Computed values

* Au3PdSn3 (space group R-3): DFT (r2SCAN) enthalpy of formation -0.1 eV/atom
* Ba7Ga3O2 (space group Cmmm): DFT (PBEsol) volume per atom 30 Å³ per atom
* Hf2Zr2CrN5 (space group Immm), spins ferromagnetic: DFT (PBEsol) N(E) within ~0.4 eV of E_F 0.342 states/eV per atom, spin polarisation near the Fermi level 2.21 %, maximum local spin moment 2.443 Bohr magnetons, arithmetic mean of the Voigt and Reuss shear moduli 156.9 GPa, Young's modulus (Voigt–Reuss–Hill average) 392.7 GPa, Poisson's ratio (Hill) 0.252
* Y6WO12 (space group R-3), -1% uniaxial strain along [0001]: DFT (PBEsol) volume per atom 13 Å³ per atom; vs experiment: unstrained Y6WO12 (R-3): volume = 13.45 Å³/atom (diffraction)